DFT results

HgSnBi2 [P42/mmc] was studied in DFT-r2SCAN, where its formation energy equals 0.21 eV per atom. Within DFT-PBEsol, PtNi2Sn4 [#166] is found to have a volume of 18.9 Å³ per atom. CuAlOSe [#129] was studied in HSE03, where its density of states within about 0.2 eV of the Fermi level equals 0.139 states/eV per atom. Within SevenNet-0+D3(BJ) (machine-learned potential), C26H10N4Se4 [#2] (remark: without LO-TO splitting) is found to have a highest zone-center phonon frequency of 3309 cm⁻¹. Pb4HgS5 [#166] was studied in PET-MAD-S 1.6 (machine-learned potential), where its volume equals 25.6 Å³ per atom. Within DFT-r2SCAN, C5FeS5 [#15] (at 6 GPa) is found to have a calculated band gap of 1.46 eV. anti-CdCl2-type Cs2O (+1.5% biaxial strain in the (0001) plane) was studied in PET-OMat-S (machine-learned potential), where its lowest optical phonon at the zone centre (negative if imaginary) equals 50.13 cm⁻¹. Within DFT-PBEsol, LaSn2TaO6 [#225] (remark: doubtful) is found to have an extinction coefficient at 589 nm of 0.213. RbCuGaF6 [P312] was studied in PBEsol+DMFT, where its largest lasting moment of a d shell in the paramagnet equals 0.961 μB and its largest instantaneous moment of a d shell equals 0.981 μB. ThBi [#194] was studied in DFT-PBEsol, where its shear modulus (Hill average) equals 25.80 GPa, its Young's modulus (Hill average) equals 69.10 GPa, its energy relative to the CsCl type structure equals 94.97 meV/atom, its Poisson's ratio (Hill average) equals 0.339, its longitudinal speed of sound in a polycrystal equals 3.134 km/s and its transverse speed of sound in a polycrystal equals 1.545 km/s. ZrTa6C7 [#12] was studied in DFT-r2SCAN, where its volume equals 11.4 Å³ per atom. Mg4Sn3S7 [Imm2] was studied in AM05, where its calculated band gap equals 0.30 eV. Within WC, Heusler FeCo2Ga (remark: doubtful: it includes the strain energy of another functional's geometry) is found to have a formation energy of -0.24 eV per atom. Experimentally, FeCo2Ga (Fm-3m) has a formation enthalpy of -103 kJ/mol (give or take 0.027, at 298 K, by direct synthesis calorimetry). CoI3 [#12] was studied in DFT-HSE06, where its calculated band gap equals 1.61 eV. Within DFT-HSE06, VAl4 [I4/m] is found to have a lowest optical phonon at the zone centre (negative if imaginary) of 226.4 cm⁻¹. Cu2GeSe3 [#8] was studied in vdW-DF3-opt2, where its formation energy equals -0.16 eV per atom. As measured, Cu2GeSe3 (Cc) has a formation enthalpy of -173.9 kJ/mol (powder, 298 K, EMF with a solid Cu+ electrolyte).